Volume: calculated and measured

PrAsTe (Pnma). Calculations give 25.77 Å³/atom with PBEsol, 28.01 Å³/atom with PBE, 27.57 Å³/atom with r²SCAN+rVV10, 27.57 Å³/atom with HSE06, 28.09 Å³/atom with PET-OMat-S (machine-learned potential) and 27.97 Å³/atom with r2SCAN. In the lab it is 26.90 Å³/atom (153 K, diffraction).

Ca2CuZn2P3 (P63/mmc). Calculations give 18.42 Å³/atom with HSEsol, 19 Å³/atom with HSE06, 18.52 Å³/atom with r²SCAN+rVV10, 19.05 Å³/atom with PBE, 18.72 Å³/atom with r2SCAN and 18.75 Å³/atom with r²SCANh. Experiment gives 19.04 Å³/atom (diffraction).

GdAg2 (I4/mmm). Calculations give 21.75 Å³/atom with r2SCAN, 22.37 Å³/atom with PBE, 23.29 Å³/atom with B3LYP, 21.91 Å³/atom with r²SCAN0, 21.57 Å³/atom with vdW-DF3-opt2, 20.99 Å³/atom with PBEsol, 21.1 Å³/atom with AM05 and 21.32 Å³/atom with HSEsol. Experiment gives 21.84 Å³/atom (diffraction).

Pb3UO6 (Pnma). Calculations give 17.62 Å³/atom with r2SCAN. Experiment gives 17.39 Å³/atom (diffraction).

C6H5N3O3 (P21/c). Calculations give 10.11 Å³/atom with r²SCAN+rVV10. Measurements give 11.00 Å³/atom (298 K, diffraction).

Li3Al(BO3)2 (P-1). Calculations give 9.49 Å³/atom with r2SCAN. Experiment gives 9.58 Å³/atom (diffraction).

C8H6Cl4CuN4 (P21/c). Calculations give 12.28 Å³/atom with r²SCAN+rVV10. In the lab it is 12.70 Å³/atom (123 K, diffraction).

Mg7(HAsO4)4(AsO4)2 (P-1). Calculations give 11.17 Å³/atom with r2SCAN. In the lab it is 11.18 Å³/atom (293 K, diffraction).

C10H18O4 (P-1). Calculations give 7.94 Å³/atom with r²SCAN+rVV10. Experiment gives 8.50 Å³/atom (90 K, diffraction), 8.49 Å³/atom (90 K, diffraction) and 9.25 Å³/atom (210 K, diffraction).

LiP5 (Pna21). Calculations give 17.59 Å³/atom with HSE06+D3, 19.38 Å³/atom with PBE, 18.99 Å³/atom with MACE-MPA-0 (machine-learned potential), 19.32 Å³/atom with r2SCAN and 18.24 Å³/atom with PET-OMAD-S (machine-learned potential). In the lab it is 18.74 Å³/atom (diffraction).

Ta3As (C2/c). Calculations give 17.12 Å³/atom with r2SCAN. Measurements give 17.00 Å³/atom (diffraction).

fenaksite (KNaFeSi4O10). Calculations give 13.76 Å³/atom with r²SCAN+U. In the lab it is 13.80 Å³/atom (diffraction) and 13.68 Å³/atom (diffraction).